Calculated properties

V2Co in I4/mcm / rVV10 / density of states within about 0.2 eV of the Fermi level: 1.171 states/eV per atom
Na2Cu2SeTe in P-6m2 / PET-MAD-S 1.6 (machine-learned potential) / formation energy: -0.66 eV/atom
TiMoP2 in P-3m1 / DFT (PBEsol) / phonon-limited resistivity at 300 K: 29.7 μΩ cm
SrMgTaPt2 in I-4m2 / DFT-LDA / computed band gap: 0.00 eV
Ga4BAs5 in I-4 / r2SCAN meta-GGA / hole mass (harmonic mean over directions): 0.154 m_e
L1₂-ordered Pd3Ag, -2.25% equibiaxial strain in (001) / DFT (PBEsol) (remark: without LO-TO splitting) / highest zone-center phonon frequency: 232 cm-1
Ti3Mo5 in C2 / DFT (PBEsol) / lowest optical phonon at the zone centre (negative if imaginary): 168.4 cm⁻¹ / electron-phonon coupling constant λ: 0.446 / electrons' mean free path at 300 K: 5.667 nm
Al2Ga4As3Sb3 in P3m1 / PET-OMat-S+D3(BJ) (machine-learned potential) / formation energy: -0.18 eV/atom
Cd4Zn2Al in I4/mmm / HSE06 hybrid DFT / density of states within about 0.2 eV of the Fermi level: 0.337 states/eV per atom
Na2AgNbO4 in I-42m / GAM / static dielectric constant: 6.7
SiSn in P3m1, +1.2% equibiaxial strain in (10-10) / GFN1-xTB (tight binding) / energy relative to the unstrained cell: 2.072 meV/atom / mean in-plane stress, positive in tension: 1.081 GPa
RbKF2 in Fm-3m / revPBE0 (remark: without LO-TO splitting) / highest zone-center phonon frequency: 176 cm-1
Pt7Ni in Fm-3m, +1% biaxial strain in the (001) plane / r2SCAN meta-GGA / density: 19.76 g/cm³ / mean distance to the nearest neighbour: 2.756 Å / shortest distance from Ni to its first shell of neighbours: 2.756 Å / longest distance from Ni to its first shell of neighbours: 2.787 Å / strain normal to the (001) plane: -1.284 %
Sr4Ag3AuP2Sb2 in Imm2 / DFT (PBEsol) / longitudinal speed of sound in a polycrystal: 3.912 km/s / transverse speed of sound in a polycrystal: 2.236 km/s / elastic Debye temperature: 252.8 K
Nb2SSe3 in P3m1 / rVV10 / density of states within about 0.2 eV of the Fermi level: 0.987 states/eV per atom / shear modulus (Hill average): 27.03 GPa / Young's modulus (Hill average): 68.18 GPa / elastic constant C11: 143.3 GPa / elastic constant C12: 49.19 GPa / elastic constant C13: 14.86 GPa
MgHfN2 in R-3m / PET-MAD-S 1.6 (machine-learned potential) / volume: 11.2 Å³/atom
LiFeSn2O6 in R3 / r2SCAN meta-GGA (remark: not the ground state) / formation energy: -1.81 eV/atom
Cu2In2S3O in Cm / DFT (PBEsol) / formation energy: -0.50 eV/atom
Ca3GeF2 in Cmcm, constrained to the Ca3SnF2 lattice / PET-MAD-S 1.6 (machine-learned potential) (remark: without LO-TO splitting) / highest zone-center phonon frequency: 407 cm-1
La2O2Se in I4/mmm, +0.5% equibiaxial strain in (001) / DFT (PBEsol) / energy relative to the unstrained cell: 0.490 meV/atom / mean in-plane stress, positive in tension: 0.898 GPa
GeSi4 in I-4m2, at p = 0.5 GPa / DFT (PBEsol) / computed smallest direct gap: 0.381 eV
Hf3Pt2Au in P4/mmm / DFT (PBEsol) / density of states within about 0.2 eV of the Fermi level: 0.817 states/eV per atom
In2BP3 in I-4m2, -0.5% equibiaxial strain in (001) / PET-MAD-S 1.6 (machine-learned potential) / volume: 20.2 Å³/atom
α-AgGaO2, -3% equibiaxial strain in (0001) / HSE06 hybrid DFT / computed band gap: 2.02 eV; vs measured: unstrained AgGaO2 (R-3m): optical gap 2.4 eV (powder, optical onset)
Pt4NbW3 in I4/mmm / r2SCAN meta-GGA (remark: without LO-TO splitting) / highest zone-center phonon frequency: 210 cm-1
Sr2Ca2Bi2S in I4/mmm, -3% uniaxial strain along [001] / MN12-SX / computed band gap: 1.37 eV
NbMoSeTe3 in P3m1 / r2SCAN meta-GGA / density of states within about 0.2 eV of the Fermi level: 0.261 states/eV per atom / spin polarisation near the Fermi level: -44.32 % / largest spin moment on one atom: 0.581 μB
NaInF2Cl2 in P4/mmm / r2SCAN meta-GGA / hole mass (harmonic mean over directions): 0.847 m_e / median energy of the optical transitions: 10.23 eV
Cd5HgSTe5 in P3m1 / PET-OMat-S (machine-learned potential) / lowest optical phonon at the zone centre (negative if imaginary): 17.40 cm⁻¹ / mean lattice thermal conductivity at 300 K: 1.496 W/(m K) / lattice thermal conductivity across the c axis at 300 K: 1.524 W/(m K) / lattice thermal conductivity along the c axis at 300 K: 1.440 W/(m K) / mean lattice thermal conductivity at 300 K with a single isotope of each element: 1.505 W/(m K)
NaGeCl3 in R3c, +2.25% biaxial strain in the (0001) plane / vdW-DF2 / volume: 28.5 Å³/atom
Ga4Ge2TeSe in I-4 / r2SCAN meta-GGA / formation energy: -0.29 eV/atom
Ca6S5Se in C2/m / r2SCAN meta-GGA / lowest optical phonon at the zone centre (negative if imaginary): 129.4 cm⁻¹ / mean electronic relative permittivity: 4.672 / long-wavelength refractive index (mean over directions): 2.162